Simulation summary

[HSE06 with spin-orbit coupling where it matters, over all directions] Si2BP (I-42d): effective mass of electrons = 0.32 mₑ
[r2SCAN] MgAgSb (F-43m): average volume per atom = 23.0 Å3/atom; vs experiment: MgAgSb (I-4c2): volume = 22.27 Å³/atom (diffraction)
[r2SCAN] TmCo3Be2 (P6/mmm): formation energy = -0.23 eV/atom
[an optimally tuned hybrid] Al2Si2O7 (C2/c): theoretical energy band gap = 9.28 eV
[strained cells' levels (r2SCAN, without spin-orbit coupling)] CdBeSe2 (I-42d): deformation potential E_def of the valence band = 1.1 eV
[Meep, on r2SCAN] La2GaSi (P21/m): ER of the wire-grid polarizer (WGP) at 365 nm = 26.1 dB, 365 nm transmittance as a wire-grid polarizer = 66 %
[r2SCAN] Sr4Te3 (R-3m): formation energy = -1.70 eV/atom
[Boltzmann equation in r2SCAN+rVV10] AgCdGaTe3 (I-42d), temperature: 300: orientation-averaged phonon thermal conductivity at room temperature from r²SCAN Boltzmann transport calculations = 1.55 W/m·K, κ_lat along the lowest-conductivity axis (T = 300 K, r2SCAN+rVV10) = 1.39 W/m·K, maximum-to-minimum directional phonon thermal conductivity ratio at room temperature from vdW-corrected r²SCAN = 1.18, r2SCAN+vdW average phonon linewidth-to-frequency ratio at room temperature = 3.3 %, coherence fraction κC/(κP + κC) at room temperature from r2SCAN BTE calculations = 9.23 %